Crystal & Symmetry & Case & Method & Result & lab value \\
\hline
ordered Ga0.6Al0.4As & I-4m2 & +3% uniaxial strain parallel to [100] & WC & calculated band gap 0.65 eV & Ga0.6Al0.4As (alloy, F-43m): band gap 1.92 eV (film, 296 K, band-edge photoluminescence peak energy, composition by AES) \\
cubic CsPbBr3 & Pm-3m & +1% uniaxial strain along [110] & DFT-r2SCAN & density 4.574 g/cm³; mean distance to the nearest neighbour 3.214 Å; shortest distance from Cs to its first shell of neighbours 4.173 Å; longest distance from Cs to its first shell of neighbours 4.245 Å; mean transverse strain -0.368 % & unstrained CsPbBr3 (orthorhombic, Pnma): density 4.87 g/cm³ (300 K) \\
MnCo3Ga2 & P-3m1 & at 6 GPa & optB88-vdW & density of states within about 0.4 eV of the Fermi level 0.614 states/eV per atom; spin polarisation near the Fermi level 41.95 %; largest spin moment on one atom 2.801 μB & - \\
tetradymite-type Bi2Se2Te & - & - & evGW0@r2SCAN & calculated band gap 1.10 eV & Bi2Se2Te (alloy, R-3m): band gap 0.25 eV (ARPES at 10-80 K) \\
AlAsIn2Sb2 & F222 & +3% strain along [001], no Poisson relaxation & DFT-r2SCAN & density of states within about 0.2 eV of the Fermi level 0.395 states/eV per atom; energy relative to the unstrained cell 6.487 meV/atom; uniaxial stress, positive in tension 2.653 GPa & - \\
C2Ga2MnV3 & P-6m2 & - & DFT-r2SCAN & volume 11.8 Å³/atom & - \\
HfO4Sn & P4/nmm & - & DFT-HSE06 & calculated band gap 2.70 eV & - \\
BiGaNi2O6 & R3 & -3.6% equibiaxial strain in (11-20), other strain components zero & DFT-HSE06 & mean distance to the nearest neighbour 1.901 Å; shortest distance from Ni to its first shell of neighbours 1.805 Å; longest distance from Ni to its first shell of neighbours 2.094 Å & - \\